Calculated properties

When Fe3GaN (Pm-3m) is calculated with DFT-PBEsol, the lattice parameter along the a axis is 3.731 angstrom, the mass density is 8.032 g/cm^3 and the nearest-neighbor distance averaged over all atoms is 2.020 angstrom. In experiments on it, a = 3.797 Å (powder, X-ray diffraction).